DFT results

According to PET-OMat-S (machine-learned potential), GaBP2 in P-4m2 (at 3 GPa) has a volume per atom of 15.5 Å3/atom.
According to PET-MAD-S 1.6 (machine-learned potential), BeSO4 in I-4 (-2.4% biaxial strain in the (001) plane) has a volume per atom of 11.3 Å3/atom. As measured, unstrained BeSO4 (I-4) has a volume of 11.59 Å³/atom (diffraction).
According to LDA, rock salt lithium chloride in Fm-3m, #225 has a volume per atom of 15.3 Å3/atom. Experiment gives it a volume of 17.00 Å³/atom (diffraction).
At the PBE level, metallic rhodium (Rh) shows a volume per atom of 14.0 Å3/atom. When it is measured, the volume is 13.75 Å³/atom (diffraction).
According to GFN1-xTB (tight binding), 3C-SiC in F-43m (+1% uniaxial strain along [110]) has a volume per atom of 11.3 Å3/atom. Experimentally, unstrained SiC (F-43m) has a volume of 10.35 Å³/atom (diffraction).
At the LDA level, NiRu3 in P-6m2, #187 shows a volume per atom of 12.5 Å3/atom.
According to PBEsol, cubic strontium chloride has a volume per atom of 27.6 Å3/atom. In experiments on it, the volume is 28.30 Å³/atom (diffraction).
At the LDA level, Rh3Al2Be in P-3m1, #164 shows a volume per atom of 12.0 Å3/atom.
At the GFN1-xTB (tight binding) level, rock salt titanium monocarbide in Fm-3m, #225 (under biaxial strain of +0.8% in the (110) plane) shows a volume per atom of 9.9 Å3/atom. When unstrained TiC (Fm-3m) is measured, the volume is 10.13 Å³/atom (diffraction).
At the r2SCAN+D3(BJ)-ATM+SOC level, YMgGe in P63/mmc shows a volume per atom of 21.2 Å3/atom.
According to PET-OMAD-S (machine-learned potential), NaCl-type barium sulphide (at 6 GPa) has a volume per atom of 28.7 Å3/atom. In the lab, BaS (Fm-3m) at ambient pressure shows a volume of 32.58 Å³/atom (diffraction).
According to PBEsol, B2 AuY in Pm-3m, #221 has a volume per atom of 22.4 Å3/atom. In the lab, it shows a volume of 22.54 Å³/atom (diffraction).